At the rVV10 level, Sn2InSbTe5 (Cmc2_1, No. 36) shows a lattice parameter a of 4.421 Å, a b-axis length of 19.75 Å, a length of lattice vector c of 14.21 Å, a volumetric mass density of 5.953 g/cc, an average distance from each atom to its closest neighbor of 2.957 Å and an average interlayer distance d of 9.877 Å.
According to r2SCAN+rVV10, tantalum on the niobium site in TiNb2Mo3 (P4/mmm, No. 123) (1 in 8) has a substitution energy of -0.1 eV.
According to DFT-r2SCAN, the (110) surface of Ni (Fm-3m) (12.2 Å film) has an E_vac − E_F of 4.3 eV. When it is measured, the work function is 4.55 eV ((110) face).
According to MACE-MPA-0 (machine-learned potential), Y4ScSiTe5 (C2/m, No. 12) has a G_H of 32.50 GPa, a Young's modulus E in the Hill approximation of 79.24 GPa, a maximum zone-centre phonon frequency ω_max of the modelled cell of 280.5 1/cm, an energy relative to the composition-weighted average of Sc5SiTe5 and Y5SiTe5 in their C2/m forms of 21.85 meV atom⁻¹, a Voigt-Reuss-Hill Poisson ratio ν_VRH of 0.219 and a polycrystalline longitudinal sound velocity of 4.131 km s⁻¹.
According to DFT-HSE06, the Cd3ZnS3Te (11-20) surface (P3m1, No. 156) (10.3 Å film) has a conduction band minimum below the vacuum level of 3.8 eV.
At the DFT (LDA) level, iron on the aluminum site (11-fold site) in δ-Al3Ni2 (1 in 18) (remark: doubtful: it includes the strain energy of another functional's geometry) shows a substitution energy of 2.0 eV.
According to MS1, the (100) surface of ZrS (P4/nmm) (12.5 Å film) has an E_vac − E_F of 3.1 eV.
According to B3LYP, Ga5AlN6 (Pmm2, No. 25) has a computed maximum gap around the Fermi energy of 3.771 eV and a computed energy of the lowest unoccupied state relative to the highest occupied state of 3.771 eV.
At the DFT-PBEsol level, the Cs2MnBr6 (111) surface (Fm-3m, No. 225) (12.2 Å film) shows a magnetic moment per atom of 0.3 μB per atom.
At the r2SCAN+rVV10 level, Ba substituting for K in KHgC2N2I (Cmcm) (1 in 6) (remark: doubtful) shows a substitution energy of -0.6 eV.
According to DFT-HSE06, the CaHfIr (100) surface (P4/nmm, No. 129) (11.2 Å film) has an E_vac − E_F of 3.2 eV.
According to HISS, N substituting for As in Al5P3AsSb (R3m) (1 in 4) has a computed energy of the lowest unoccupied state relative to the highest occupied state of 0.045 eV.
According to HISS, Fr2NaInF6 (Fm-3m, No. 225) has a computed smallest valence-to-conduction band gap at the same k-point of 8.262 eV and a hole eff. mass (directional harmonic avg.) of 1.610 mₑ.
At the DFT-r2SCAN level, BaSr2Cu (R-3m, No. 166) shows an E_form of 0.1 eV atom⁻¹.
According to OFR2, a neutral Ti vacancy (12-fold site) in HfTi3Cu2 (P4mm) (24-atom cell) has a density of electronic states g(E) within roughly 0.4 eV on either side of the Fermi level of 0.915 states/eV per atom.
According to DFT-HSE06, tin on the aluminum site (site 2 of 3) in Ti2Cu3Al3 (Pmmm, No. 47) (1 in 12) (remark: doubtful: it includes the strain energy of another functional's geometry) has a substitution energy of -0.1 eV.